Task: estimate the LDA result for Mg2CdY3Au2Ag in Amm2 (remark: doubtful: it includes the strain energy of another functional's geometry).
Answer: enthalpy of mixing ΔH$_{mix}$ from the P$\bar{6}$2m end members Mg$_3$Y$_3$Au$_2$Ag and Cd$_3$Y$_3$Au$_2$Ag -11.47 meV per atom

Task: estimate the WC result for Al substituting for Ta in GaTa$_2$C MAX phase in P6$_3$/mmc, hexagonal (1-in-16 replacement).
Answer: DOS within ~0.4 eV of E$_F$ 0.337 states/eV per atom

Q: What does r²SCAN+rVV10 give for Pt substituting for Sb (site 1 of 2) in trigonal GST-147 (1-in-16 replacement)?
A: The ΔE$_{sub}$ is 0.46 eV.

Q: What does r²SCAN+SOC give for a neutral Ta-on-Ir antisite in TaIr in P4/mmm (32-atom cell)?
A: The DOS within ~0.4 eV of E$_F$ is 0.658 states/eV per atom.

Q: What does r²SCAN+D4 give for the (010) face of CdLiCsO$_2$ in P$\bar{1}$, triclinic (22.5 Å thick film) (remark: doubtful: it includes the strain energy of another functional's geometry)?
A: The surface formation energy is 0.65 J m-2.

Task: estimate the PBEsol result for YIr3B2 in P6/mmm.
Answer: volume 13.2 Å³ per atom
Measurements on YIr3B2 (C2/m) find a volume of 13.18 Å³/atom (diffraction).

Task: estimate the r²SCAN+SOC result for the (10$\bar{1}$0) face of platinum monoboride in P$\bar{3}$m1, trigonal (8.0 Å thick film).
Answer: DOS within ~0.2 eV of E$_F$ 0.328 states/eV per atom

Q: What does TASK give for a neutral W-on-Te antisite defect (site 3 of 3) in Mo$_3$WSe$_5$Te$_3$ in Pm, monoclinic (24 atoms per supercell)?
A: The total spin moment per cell is 2 μ_B and the maximum site-projected spin moment is 1.459 μ_B.

Task: estimate the vdW-DF2 result for Ta substituting for vanadium in α-VSr$_2$O$_4$ (1-in-5 replacement).
Answer: DOS within ~0.4 eV of E$_F$ 0.246 states/eV per atom, spin polarization P close to the Fermi level 81.75 %, total spin moment per cell 4.609 μ_B and maximum site-projected spin moment 1.035 μ_B

Q: What does BEEF-vdW give for Bi$_2$Sn$_4$Cu$_5$Au in P3m1, trigonal?
A: The DOS within ~0.4 eV of E$_F$ is 0.398 states/eV per atom.

Q: What does r²SCAN+rVV10 give for the (10$\bar{1}$0) face of Cu$_2$ScMg in P6$_3$/mmc, hexagonal (11.4 Å thick film)?
A: The surface formation energy is 1.88 J m-2.

Task: estimate the HSEsol result for the (11-20) surface of Pt4Cu3Al3 in P3m1 (8.3 Å film).
Answer: DOS within ~0.2 eV of E$_F$ 0.246 states/eV per atom

Q: What does PBEsol give for InSc$_2$Se in P6$_3$/mmc, hexagonal?
A: The lowest Γ-point phonon frequency excluding acoustic modes (imaginary reported as negative) is 63.66 cm^-1.

Q: What does r²SCAN+SOC give for HgInAg$_6$Mg$_4$ in P2/m, monoclinic?
A: The theoretical energy gap is 0.00 eV.

Q: What does r2SCAN give for Nb$_3$Si$_2$ in P4/mbm, tetragonal?
A: The volume is 15.9 Å³ per atom.

Q: What does PBEsol+DMFT give for Ga substituting for Mn in MnCa$_2$Se$_3$ in Cmcm, orthorhombic (1-in-6 replacement)?
A: The largest screened d-shell local moment in the paramagnetic phase is 4.727 μ_B and the largest equal-time local magnetic moment of any d shell is 4.757 μ_B.

Q: What does PBEsol give for a neutral O-site vacancy (next to 2 V) in V$_2$HfSr$_3$O$_9$ in P$\bar{3}$m1, trigonal (pure-element reservoirs, 30-atom supercell)?
A: The energy of formation is 5.05 eV.

Q: What does PBEsol give for OsRbCsO$_4$ in I$\bar{4}$, tetragonal?
A: The c$_{33}$ is 18.75 GPa, the c$_{44}$ is 2.10 GPa, the Poisson's ratio (Voigt–Reuss–Hill average) is 0.399, the longitudinal acoustic velocity (polycrystalline average) is 2.155 km/s, the transverse acoustic velocity v$_T$ in polycrystalline form is 0.885 km/s and the θ$_D$ from elastic constants is 100.2 K.

Q: What does MS1 give for a neutral Bi vacancy (next to 2 Se and 4 Te) in a sheet of Bi4Sb2SeTe8 (30-atom cell) (remark: doubtful: the cell, or its vacuum, may be too small for this result)?
A: The WF is 5.29 eV.

Task: estimate the HSE06 result for the (110) face of CuBO$_2$ in I$\bar{4}$2d, tetragonal (15.2 Å thick film).
Answer: surface formation energy 0.40 J m-2

Task: estimate the PET-OMat-S (machine-learned potential) result for Ir substituting for Sb (3-fold site) in Sb$_4$Te$_3$ in R$\bar{3}$m, rhombohedral (1-in-16 replacement).
Answer: ΔE$_{sub}$ 0.67 eV

Q: What does r²SCAN+SOC give for the (100) surface of Hf2In5 in P4/mbm (15.3 Å film)?
A: The DOS within ~0.2 eV of E$_F$ is 0.669 states/eV per atom.

Task: estimate the HSE06+D3(BJ) result for a neutral In-on-Ga antisite defect (site 3 of 3) in GaInSeTe in P3m1, trigonal (36 atoms per supercell).
Answer: theoretical widest band gap in the vicinity of the Fermi level 0.649 eV and theoretical HOMO-LUMO gap 0.649 eV

Task: estimate the r²SCAN+SOC result for the (100) face of Cu$_2$BaSi in Pmmn, orthorhombic (4.2 Å thick film).
Answer: DOS within ~0.2 eV of E$_F$ 0.648 states/eV per atom